Computed values

Measurements on GeO2 (rutile, P42/mnm) find a band gap of 4.68 eV. Calculations on GeO₂ [Pa3̄, No. 205] with PBEsol yield a calculated widest gap near the Fermi level of 0.628 eV and a calculated gap between filled and empty levels of 0.628 eV.
Calculations on NaLiTa2O6 [R3] with r2SCAN yield a calculated widest gap near the Fermi level of 3.810 eV and a calculated gap between filled and empty levels of 3.810 eV.
With PBE, we obtain for ordered Ba₀.₅Ca₀.₅TiO₃ [Pmm2, No. 25] a calculated widest gap near the Fermi level of 2.050 eV and a calculated gap between filled and empty levels of 2.050 eV.
Experimentally, MoSSe (P3m1) has a band gap of 1.96 eV (film, 1 layer, 13 K, scanning tunnelling spectroscopy). With GFN1-xTB (tight binding), we obtain for MoSSe [P6̄m2, No. 187] (remark: doubtful: it relaxed to a cell whose proportions differ from the given one's by over 8%) a calculated widest gap near the Fermi level of 0.521 eV and a calculated gap between filled and empty levels of 0.521 eV.